hexagonal GaN, neutral Li_i defect, biaxially strained by +2% in the (0001) plane, cell of 36 atoms by r²SCAN+D3(BJ) → calculated largest eigenvalue gap in the neighborhood of the Fermi level 2.097 eV, calculated E_LUMO − E_HOMO 0.000 eV [lab value: undoped GaN (P63mc): band gap 3.39 eV (bulk)]
Zn3S2Se (P3m1) by r2SCAN → calculated largest eigenvalue gap in the neighborhood of the Fermi level 2.011 eV, calculated E_LUMO − E_HOMO 2.011 eV
Mg2SiO4 (P-3m1) by r²SCAN+D4 → calculated largest eigenvalue gap in the neighborhood of the Fermi level 5.691 eV, calculated E_LUMO − E_HOMO 5.691 eV [lab value: Mg2SiO4 (forsterite, Pnma): band gap 8.4 eV (single crystal)]
Mg2Zn3Te5 (R3m), Cl substituting for Te (site 4 of 5), 1 in 20 by PBE+D3(BJ) → calculated largest eigenvalue gap in the neighborhood of the Fermi level 1.154 eV, calculated E_LUMO − E_HOMO 0.000 eV
LiYS2 (R-3m) by HSE06 → calculated largest eigenvalue gap in the neighborhood of the Fermi level 2.906 eV, calculated E_LUMO − E_HOMO 2.906 eV
GaAl2As3 (P3m1), neutral As_Ga defect, 24-atom supercell by PBEsol0 → calculated largest eigenvalue gap in the neighborhood of the Fermi level 1.014 eV, calculated E_LUMO − E_HOMO 1.014 eV
ordered Sn0.75Si0.25O2 (Cmmm), neutral V_O defect (next to 3 Sn), 24-atom supercell by PBE → calculated largest eigenvalue gap in the neighborhood of the Fermi level 1.395 eV, calculated E_LUMO − E_HOMO 1.395 eV
ordered Cd0.5Mg0.25Zn0.25S0.75Te0.25 (Pm), neutral Cd_Zn defect, 32-atom supercell by HSE06 → calculated largest eigenvalue gap in the neighborhood of the Fermi level 1.990 eV, calculated E_LUMO − E_HOMO 1.990 eV
ordered Sc0.875In0.125N (C2/m), Y_Sc defect (site 4 of 4), 1 of 21 replaced by r²SCAN+D3(BJ) → calculated largest eigenvalue gap in the neighborhood of the Fermi level 0.725 eV, calculated E_LUMO − E_HOMO 0.725 eV
ordered In0.8Al0.2P (Cm), neutral V_P defect (site 1 of 5), 30-atom supercell by HSE06 → calculated largest eigenvalue gap in the neighborhood of the Fermi level 0.450 eV, calculated E_LUMO − E_HOMO 0.000 eV [lab value: In0.8Al0.2P (P63mc): band gap 1.8 eV (nanostructure, 300 K, broad cathodoluminescence peak assigned to the shell)]
KNaTe (Pnma) by HSE06@PBE → calculated largest eigenvalue gap in the neighborhood of the Fermi level 2.698 eV, calculated E_LUMO − E_HOMO 2.698 eV
TiSiC2 (P3m1), Bi substituting for Si (site 4 of 4), 1 in 12 by LDA → calculated largest eigenvalue gap in the neighborhood of the Fermi level 0.822 eV, calculated E_LUMO − E_HOMO 0.000 eV
vacancy-ordered double perovskite Cs2SnCl6 (Fm-3m) by RPBE (remark: doubtful) → calculated largest eigenvalue gap in the neighborhood of the Fermi level 3.066 eV [lab value: band gap 3.9 eV (vacancy-ordered double perovskite)]
SiO2 (Ima2), N_O defect (site 3 of 3), doped with 6.25% nitrogen by HSE06@PBE → calculated largest eigenvalue gap in the neighborhood of the Fermi level 3.576 eV, calculated E_LUMO − E_HOMO 2.788 eV, total magnetic moment per cell 1 Bohr magnetons, maximum atom-resolved spin moment 0.280 Bohr magnetons [lab value: undoped SiO2 (quartz, P3121): band gap 9.0 eV (approximate)]
ordered PbZr0.5Ti0.5O3 (I4mm), Bi_Pb defect, doped with 25% bismuth by SCAN → calculated largest eigenvalue gap in the neighborhood of the Fermi level 2.358 eV, calculated E_LUMO − E_HOMO 0.000 eV
cristobalite-type BPO4, neutral V_P defect, 30-atom supercell by HSE03 → calculated largest eigenvalue gap in the neighborhood of the Fermi level 5.452 eV, calculated E_LUMO − E_HOMO 0.206 eV, total magnetic moment per cell 1 Bohr magnetons, maximum atom-resolved spin moment 0.209 Bohr magnetons